## rock-salt ScN in Fm-3m
PW91 results
average volume per atom: 11.5 Å3/atom
experiment: volume 11.39 Å³/atom (diffraction)

## tetragonal Mn-Fe-Co compound MnFe2Co9 in P4/mmm
PET-OMat-S (machine-learned potential) results
average volume per atom: 11.0 Å3/atom

## cubic RuZrLaKO6 in F-43m
MACE-MPA-0 (machine-learned potential) results
average volume per atom: 13.4 Å3/atom

## tetragonal ordered CdS0.5Se0.5 in P-4m2, P-4m2 order with 67% unlike pairs
PET-OMAD-S (machine-learned potential) results
average volume per atom: 26.4 Å3/atom